We ran MEAM (force field) on MnFe2CoNi8 in Pmm2 (+1.2% uniaxial strain along [010]) and found that its volume per atom is 11.3 Å³/atom.
We ran MACE-MPA-0 (machine-learned potential) on TiVO4 in P-421m (-3% biaxial strain parallel to (100)) and found that its volume per atom is 10.3 Å³/atom.
When ScAlN2 in Cm is calculated with PET-MAD-S 1.6+D3(BJ) (machine-learned potential), the volume per atom is 12.1 Å³/atom.
We ran SevenNet-0 (machine-learned potential) on LaLuAl2O6 in Imm2 and found that its volume per atom is 10.7 Å³/atom.
When B2 NiAl in Pm-3m is calculated with SCAN, the volume per atom is 11.6 Å³/atom. When NiAl (Pm-3m) is measured, the volume is 11.96 Å³/atom (diffraction).
We ran GFN1-xTB (tight binding) on GeSi3 in R3m (+1.2% biaxial strain in the (0001) plane) and found that its volume per atom is 22.9 Å³/atom.
We ran DFT (PBEsol) on CeOS in F-43m and found that its volume per atom is 18.1 Å³/atom.
When CdPbS2 in P4/mmm is calculated with DFT (PBE), the volume per atom is 24.1 Å³/atom.
When Ag2Cu3Se4 in P-43m (-1.6% biaxial strain parallel to (001)) is calculated with DFT (PBEsol), the volume per atom is 20.9 Å³/atom.
When AgWO3 in Pm-3m is calculated with DFT-LDA, the volume per atom is 11.4 Å³/atom.
We ran DFT (PBEsol) on D022 titanium trialuminide and found that its volume per atom is 15.6 Å³/atom.
We ran DFT (PBE) on TaVO5 in Pmn21 and found that its volume per atom is 13.3 Å³/atom. Measurements on TaVO5 (Pnma) find a volume of 16.19 Å³/atom (diffraction).